Compound & Symmetry & Case & Theory & Result & experimental value \\
\hline
YGa2 & P6/mmm & - & revTPSS & volume 20.3 Å³/atom & volume = 21.05 Å³/atom (diffraction) \\
Si$_{15}$BC$_{16}$ & P3m1 & - & r2SCANh & density ρ 3.21 g/cm3 & - \\
Na$_3$GaSiO$_5$ & Pna2$_1$ & - & r2SCAN & energy gain upon hole self-trapping 1.03 eV; self-trapped hole level depth 2.31 eV & - \\
Pd$_{16}$S$_7$ & I-43m & - & r2SCAN & volume 16.0 Å³/atom & volume = 15.48 Å³/atom (diffraction) \\
Mg2Sn5Te8 & P-3m1 & - & PBEsol & volume 32.1 Å³/atom & - \\
tenorite (copper(II) oxide) & - & - & r2SCAN+U+rVV10 & formation enthalpy -0.81 eV/atom & formation enthalpy = -157 kJ/mol, or -0.814 eV/atom (298 K) \\
Fe$_2$GeB$_2$ & Cmmm & - & r2SCAN & volume 9.3 Å³/atom & - \\
YPd$_2$ & Fd-3m & elements: metals & r2SCAN & lowest E$_f$ (antisite pair) 0.66 eV & - \\
Ba4AgMo5O20 & P-1 & - & r2SCAN+U & O vacancy formation energy E$_{vac}$ at the surface -0.08 eV & - \\
AcBi$_{12}$Sc$_{11}$O$_{36}$ & P1 & - & r2SCAN & net magnetization 0.00 μ_B/atom & - \\
Ni$_8$Si(301) surface & I4/mmm & - & r2SCAN & work function φ 4.98 eV & - \\
Al$_2$Si$_2$Te$_7$ & C2 & neutral V$_\text{Si}$, Si-rich & r2SCAN & defect formation enthalpy ΔH$_f$ 1.56 eV & - \\
Ba2ThTaO6 & I4/m & (110) surface & r2SCAN & work function φ 2.15 eV & - \\
KNbN$_2$ & P4$_1$2$_1$2 & - & LAK & volume 18.8 Å³/atom & - \\
Bi$_2$Ni(TeO$_6$)(SeO$_4$)$_2$ & P-31c & - & r2SCAN+rVV10 & formation enthalpy -0.97 eV/atom & - \\
NaGdCd$_{10}$O$_8$S$_4$ & P1 & - & HSEsol & formation enthalpy -1.14 eV/atom & - \\
AcZrO$_2$N & Pnma & - & an optimally tuned hybrid (PBE-based, with a spin-orbit correction) & calculated lowest direct band gap minus fundamental band gap from the optimally tuned hybrid 0.00 eV & - \\
Hf$_7$IO$_{16}$ & P1 & spin-unpolarized & r2SCAN & formation enthalpy -3.25 eV/atom & - \\
Ru$_2$AlSi & Fm-3m & - & r2SCAN & rms group velocity of electrons at the Fermi energy 7.30 10⁵ m/s; plasma frequency along the a axis 6.69 eV; plasma energy along the b direction 6.69 eV; plasma frequency along the c axis 6.69 eV & - \\
NaSiSe$_2$(100) surface & P-1 & - & r2SCAN+rVV10 & ionization potential (IP) 4.51 eV & - \\
ScPt6Zn & P4/mmm & (111) surface & r2SCAN & work function φ 4.60 eV & - \\
Nb$_3$Mo$_2$Si$_3$C(10-11) surface & P6$_3$/mcm & - & r2SCAN & γ$_{surf}$ 2.43 J/m2 & - \\
δ′-dititanium nitride(100) surface & I4$_1$/amd & - & the study of adsorption in HSE06 (starting from r2SCAN's structures) & chlorine adsorption energy calculated with the HSE06 hybrid functional -2.77 eV & - \\
Hf3C2S & P63/mmc & face: (0 0 1), rich: S & r2SCAN & minimum surface energy among (001) terminations at the S-rich end of the chemical potential range 0.78 J/m2; work function Φ of the lowest-energy (001) surface termination at the S-rich limit 6.57 eV & - \\